ZnH12TeO9 in R3, rhombohedral by DFT-PBEsol -> elastic constant C33 62.49 GPa, elastic constant C44 10.52 GPa, Poisson's ratio (Hill average) 0.321, longitudinal speed of sound in a polycrystal 4.722 km/s, transverse speed of sound in a polycrystal 2.425 km/s, elastic Debye temperature 395.9 K
tetragonal CHN, at 1 GPa by HSE06+BSE -> binding energy of the lowest direct exciton 4.129 eV, energy of the lowest bright exciton 5.318 eV, refractive index at 589 nm with excitons 1.660
Ca5Se2I6 in C2/m by DFT-HSE06 -> calculated smallest direct gap 3.711 eV
InLiO2 in P63/mmc by MACE-MPA-0 (machine-learned potential) -> lowest optical phonon at the zone centre (negative if imaginary) -147.2 cm⁻¹
Ru2Al3Ga in C2, monoclinic by WC -> energy of formation -0.62 eV/atom
AuBSe2 in I-42d by GW (G0W0@HSE06) -> calculated smallest direct gap 1.778 eV, median energy of the optical transitions 5.158 eV
C3H7NO2 in P-1, triclinic by LC-ωPBE -> calculated smallest direct gap 13.07 eV
NbAs in I41md, tetragonal by DFT-PBEsol -> bulk modulus 177 GPa; vs observed: bulk modulus = 179.6 GPa (tetragonal, powder, 300 K, high-pressure XRD)
Ba2ZnS3 in Pnma, orthorhombic, +0.8% biaxial strain in the (001) plane by HISS -> calculated band gap 3.28 eV; vs observed: unstrained Ba2ZnS3 (Pnma): band gap = 3.18 eV (powder, optical absorption spectrum)
Sc4Ni6SiGe in P-3m1 by DFT-PBEsol -> volume 13.6 Å³/atom
SrCu2F6 in C2/m, monoclinic by SevenNet-0 (machine-learned potential) -> energy of formation -2.27 eV/atom
Ba2TiO3H in Immm, orthorhombic by DFT-r2SCAN -> density of states within about 0.4 eV of the Fermi level 0.320 states/eV per atom, shear modulus (Hill average) 46.41 GPa, Young's modulus (Hill average) 119.7 GPa, Poisson's ratio (Hill average) 0.289, longitudinal speed of sound in a polycrystal 5.207 km/s, transverse speed of sound in a polycrystal 2.835 km/s
Ni7AuIn4 in P-6m2, hexagonal by vdW-DF3-opt1 -> density of states within about 0.4 eV of the Fermi level 0.723 states/eV per atom
IrCu3Al4 in P4/mmm, tetragonal by DFT-PBEsol -> energy of formation -0.37 eV/atom
C16H22S8 in P-1, triclinic by r2SCAN+D3(BJ) -> bulk modulus 10 GPa
C14H14NiO16 in P-1, triclinic by rVV10 -> energy of formation -0.80 eV/atom